At the r²SCAN+rVV10 level, La6BiS4 (Cmcm, #63) shows a largest atomic moment of 0.10 μB, a magnetisation of 0.00 T, a size of the spin polarisation at Fermi level of 0.00 % and a lead of parallel spins over the best other order of -11 meV per magnetic atom.
According to r2SCAN, La5Pt2O12 (C2/m, #12) (remark: the magnetic order is undecided) has a largest atomic moment of 0.17 μB, a magnetisation of 0.04 T, a size of the spin polarisation at Fermi level of 89 % and a lead of parallel spins over the best other order of 0.0 meV per magnetic atom.
According to r2SCAN, Ba6IrO2 (C2/m, #12) (remark: the magnetic order is undecided) has a largest atomic moment of 0.02 μB, a magnetisation of 0.02 T and a size of the spin polarisation at Fermi level of 26 %.
According to r²SCAN+rVV10, Cd3Pd(H2PO3)8·4H2O (P1, #1) (remark: the magnetic order is undecided) has a largest atomic moment of 1.40 μB, a magnetisation of 0.04 T and a lead of parallel spins over the best other order of 0.0 meV per magnetic atom.
According to r2SCAN, Ru2NbGe (I4/mmm, #139) (remark: the magnetic order is undecided) has a largest atomic moment of 0.39 μB, a magnetisation of 0.17 T, a size of the spin polarisation at Fermi level of 84 % and a lead of parallel spins over the best other order of 0.0 meV per magnetic atom.
According to r2SCAN, Ni3Cu7 (R-3m, #166) (remark: the magnetic order is undecided) has a largest atomic moment of 0.82 μB, a magnetisation of 0.00 T, a size of the spin polarisation at Fermi level of 0.00 % and a lead of parallel spins over the best other order of -3 meV per magnetic atom.
At the r2SCAN level, VCoAs (Pnma, #62) shows a largest atomic moment of 1.70 μB and a magnetisation of 0.00 T.
According to r2SCAN, Ti3V2Mn3 (Immm, #71) has a largest atomic moment of 1.73 μB, a magnetisation of 0.00 T and a size of the spin polarisation at Fermi level of 0.00 %.
At the r2SCAN level, Y3AgN (Cmcm) (remark: the magnetic order is undecided) shows a largest atomic moment of 0.16 μB, a magnetisation of 0.14 T and a size of the spin polarisation at Fermi level of 15 %.
According to r²SCAN+rVV10, Cu2MoBr6 (R-3, #148) has a largest atomic moment of 1.80 μB, a magnetisation of 0.10 T and a lead of parallel spins over the best other order of 14 meV per magnetic atom.
At the r2SCAN level, CaFe2Si2 (I4/mmm, #139) shows a largest atomic moment of 2.35 μB, a magnetisation of 0.00 T, a size of the spin polarisation at Fermi level of 0.00 % and a lead of parallel spins over the best other order of -7 meV per magnetic atom.
According to r2SCAN, AgMg15Si16O48 (Cmm2, #35) (remark: the magnetic order is undecided) has a largest atomic moment of 0.42 μB, a magnetisation of 0.02 T and a lead of parallel spins over the best other order of 0.0 meV per magnetic atom.
According to HSE06+D3, NbSe7F48 (R-3) (remark: the magnetic order is undecided) has a largest atomic moment of 0.17 μB and a magnetisation of 0.01 T.
According to r2SCAN, ScMoSi (P-62m, #189) (remark: the magnetic order is undecided) has a largest atomic moment of 0.56 μB, a magnetisation of 0.17 T, a size of the spin polarisation at Fermi level of 27 % and a lead of parallel spins over the best other order of 3 meV per magnetic atom.
At the r2SCAN level, Gd8Lu7IrO24 (P-1) (remark: the magnetic order is undecided) shows a largest atomic moment of 6.85 μB, a magnetisation of 0.00 T and a lead of parallel spins over the best other order of -1 meV per magnetic atom.
According to r²SCAN+rVV10, Fe8Co (I4/mmm, #139) has a largest atomic moment of 2.85 μB, a magnetisation of 2.58 T, a size of the spin polarisation at Fermi level of 65 % and a lead of parallel spins over the best other order of 216 meV per magnetic atom.
According to r2SCAN, Ti5NbMn4 (P4/mmm, #123) (remark: the magnetic order is undecided) has a largest atomic moment of 2.20 μB, a magnetisation of 0.00 T and a size of the spin polarisation at Fermi level of 0.00 %.
At the PBEsol level, LaMnSi (P4/nmm, #129) shows a largest atomic moment of 1.75 μB, a magnetisation of 0.35 T, a size of the spin polarisation at Fermi level of 71 % and a lead of parallel spins over the best other order of 11 meV per magnetic atom. In the lab, it shows an ordered moment of 3.27 μB (powder, for Mn, 1.4 K, neutron diffraction) and a saturation moment per atom of 0.08 μB (PbFCl type).
According to r2SCAN, Cu8Ga7TcO16 (P1, #1) (remark: the magnetic order is undecided) has a largest atomic moment of 0.79 μB, a magnetisation of 0.06 T and a lead of parallel spins over the best other order of -2 meV per magnetic atom.
At the r2SCAN level, Ni7Ir3 (C2/m, #12) shows a largest atomic moment of 0.92 μB, a magnetisation of 0.79 T, a size of the spin polarisation at Fermi level of 56 % and a lead of parallel spins over the best other order of 33 meV per magnetic atom.
According to r2SCAN, Be35ReO36 (P3m1, #156) has a largest atomic moment of 2.00 μB and a magnetisation of 0.11 T.
At the r2SCAN level, MnIr8 (I4/mmm) shows a largest atomic moment of 3.32 μB, a magnetisation of 0.11 T, a size of the spin polarisation at Fermi level of 5 % and a lead of parallel spins over the best other order of 187 meV per magnetic atom.
According to HSEsol, Ca7Sc16RhSe32 (P-1) (remark: the magnetic order is undecided) has a largest atomic moment of 0.74 μB and a magnetisation of 0.01 T.
At the r²SCAN+rVV10 level, Ba2VS4 (P21/m, #11) (remark: the magnetic order is undecided) shows a largest atomic moment of 0.85 μB and a magnetisation of 0.06 T.